Simulation summary

## Cd4S3Se (space group P3m1, No. 156), at 3 GPa
PET-OMat-S (machine-learned potential) results
average volume per atom: 25.7 Å^3/atom

## NbO8TiW2 (space group P2/m, No. 10), +2% biaxial strain in the (010) plane
GGA-PBEsol results
average volume per atom: 11.3 Å^3/atom

## CdZnS2 (space group Cm), -0.5% uniaxial strain along [001]
DFT-LDA results
average volume per atom: 21.3 Å^3/atom

## BeO4Zn3 (space group I-42m, No. 121)
PET-OMat-S (machine-learned potential) results
average volume per atom: 10.8 Å^3/atom

## wurtzite AsIn (space group P63mc, No. 186)
PET-MAD-S 1.6 (machine-learned potential) results
average volume per atom: 28.4 Å^3/atom
lab value: AsIn (F-43m): volume = 27.79 Å³/atom (diffraction)

## HfZr3S8 (space group I-42m)
GFN1-xTB (tight binding) results
average volume per atom: 21.0 Å^3/atom

## Cs2In2Br3F3 (space group R3m), +1.2% biaxial strain in the (0001) plane
PET-OMat-S (machine-learned potential) results
average volume per atom: 30.8 Å^3/atom

## NbO4Sc (space group P-4m2, No. 115), at 6 GPa
GGA-PBE results
average volume per atom: 10.5 Å^3/atom

## HfO4Zr (space group Pc, No. 7)
PET-MAD-S 1.6 (machine-learned potential) results
average volume per atom: 11.3 Å^3/atom

## GeSi (space group P63/mmc, No. 194)
SevenNet-l3i5 (machine-learned potential) results
average volume per atom: 18.0 Å^3/atom

## rhombohedral Sb (space group R-3m)
PBE+D3(BJ) results
average volume per atom: 29.8 Å^3/atom
lab value: volume = 29.96 Å³/atom (4 K, diffraction)

## Mg3Sb2 (space group P-3m1), +0.5% biaxial strain in the (11-20) plane
MS2 results
average volume per atom: 26.0 Å^3/atom
lab value: unstrained Mg3Sb2 (P-3m1): volume = 26.18 Å³/atom (diffraction)

## O9Pb3Sn2Ti (space group Pm, No. 6)
LDA+U results
average volume per atom: 13.2 Å^3/atom

## GeSc2S4 (space group I-4m2)
GGA-PBEsol results
average volume per atom: 19.9 Å^3/atom

## Co2Pt3Si10 (space group I4/mmm, No. 139), at 1.5 GPa
PET-MAD-S 1.6 (machine-learned potential) results
average volume per atom: 14.4 Å^3/atom

## Al2B4N3P3 (space group Amm2, No. 38)
r2SCAN+rVV10 results
average volume per atom: 14.0 Å^3/atom

## MgO2Zn (space group P-4m2, No. 115), +2% biaxial strain in the (001) plane
SevenNet-l3i5 (machine-learned potential) results
average volume per atom: 12.4 Å^3/atom

## LiIn5Se8 (space group F-43m)
GGA-PBEsol results
average volume per atom: 25.6 Å^3/atom

## Al3Pd3Sc2 (space group P-4m2, No. 115)
GGA-PBEsol results
average volume per atom: 16.1 Å^3/atom

## AsGa, +2% biaxial strain in the (001) plane
rev-vdW-DF2 results
average volume per atom: 23.9 Å^3/atom
lab value: unstrained AsGa (F-43m): volume = 22.59 Å³/atom (diffraction)

## HfN4Nb3 (space group Pmm2, No. 25), -0.75% biaxial strain in the (010) plane
GGA-PBEsol results
average volume per atom: 10.5 Å^3/atom

## GeO8Si2Sn (space group C2, No. 5), -2% biaxial strain in the (010) plane
rigid-ion Morse (force field) results
average volume per atom: 18.6 Å^3/atom

## IMoSb (space group P-6m2, No. 187), at 1.5 GPa
DFT-LDA results
average volume per atom: 22.3 Å^3/atom

## MoSi8W3 (space group P2/m, No. 10)
optB88-vdW results
average volume per atom: 14.0 Å^3/atom